* Ti2VFe3 in P63/mmc: GGA-PBEsol formation energy -0.31 eV per atom
* RuSb2 in I4/mcm, spin-unpolarized: r2SCAN+rVV10 formation energy -0.01 eV per atom; vs experiment: RuSb2 (Pnnm): formation enthalpy -50.4 kJ/mol (give or take 0.016, by direct synthesis calorimetry)
* LiV2S4 in F-43m: r2SCAN+rVV10 formation energy -1.20 eV per atom
* Mg2VSe4F in Pm: r2SCAN+rVV10 formation energy -1.48 eV per atom
* Cu2Pd3Te4 in P21/c: r2SCAN+rVV10 formation energy -0.22 eV per atom
* Cs2SrCdI6 in P21/c: r2SCAN+rVV10 formation energy -1.53 eV per atom
* Mg2InC in P-3: r²SCAN formation energy -0.01 eV per atom
* double perovskite Sr2NiIrO6 in P21/c: r2SCAN+U formation energy -2.01 eV per atom